First-principles data

Task: estimate the GLLB-SC result for HfGeO<sub>4</sub> (hafnium germanate) (P-4m2, tetragonal) (at 5 GPa).
Answer: calculated smallest direct gap 3.080 eV

In experiments on CdSe0.8Te0.2 (alloy, P63mc), the band gap is 1.56 eV (film, optical absorption).
Task: estimate the DFT-PBE result for ordered CdSe<sub>0.8</sub>Te<sub>0.2</sub> (I-4m2, tetragonal).
Answer: calculated smallest direct gap 0.366 eV

Q: What does HSE06@PBE give for CdCs<sub>2</sub>O<sub>6</sub>Se<sub>2</sub> (R-3m, rhombohedral) (on the lattice of Rb2CdSe2O6)?
A: The calculated smallest direct gap is 5.815 eV.

Q: What does DFT-r2SCAN give for Ba<sub>3</sub>O<sub>9</sub>Ti<sub>2</sub>Zr (Amm2, orthorhombic)?
A: The calculated smallest direct gap is 2.701 eV.

Task: estimate the DFT-HSE06 result for Cs2NaAlCl6 (Fm-3m).
Answer: calculated smallest direct gap 5.595 eV

Q: What does AM05 give for Br<sub>2</sub>CaCsI (Pmma, orthorhombic)?
A: The calculated smallest direct gap is 3.944 eV.

Task: estimate the HSE03 result for BaSe<sub>2</sub> (barium diselenide) (I4/mmm, tetragonal).
Answer: calculated smallest direct gap 1.937 eV

Task: estimate the DFT-r2SCAN result for BaPbSn2O6 (P4/mmm).
Answer: calculated smallest direct gap 2.559 eV